Compound, Symmetry, System, experimental value, Theory, Remark, Highest-frequency Γ mode without LO–TO splitting [cm-1]
Al5P4Sb, I-4, -, -, PET-OMat-S (machine-learned potential), without LO-TO splitting, 416
TaOS, Cmmm, -, -, SevenNet-0 (machine-learned potential), without LO-TO splitting, 559
Cd3SSe2, I-4m2, -, -, Stillinger-Weber (force field), without LO-TO splitting, 367
Mg3Sb2, P-3m1, +0.8% uniaxial strain along [0001], -, PET-OMat-S (machine-learned potential), without LO-TO splitting, 237
TiYTa2O8, C2, -, -, PBE, without LO-TO splitting, 776
rhombohedral moly disulfide, -, external pressure of 1.5 GPa, "MoS2 (P63/mmc) at ambient pressure: highest zone-centre phonon 470 cm⁻¹ (300 K, infrared reflectivity)", PBE+D3(BJ), without LO-TO splitting, 466
GaBP2, R3m, -, -, LDA, without LO-TO splitting, 732
MgCdSe2, P6_3mc, keeping the MgZnSe2 lattice, -, PBE, without LO-TO splitting, 345
LiCuSb, P6_3mc, -, -, PET-OMAD-S (machine-learned potential), without LO-TO splitting, 293
Be, P63/mmc, at 16 GPa, -, PBEsol, without LO-TO splitting, 804
L10 CoNi, -, external pressure of 5 GPa, -, PBEsol, without LO-TO splitting, 295
Ba4Ta2O9, P6_3/m, ε_biax = -1.2% in the (0001) plane, -, PET-OMAD-S (machine-learned potential), without LO-TO splitting, 790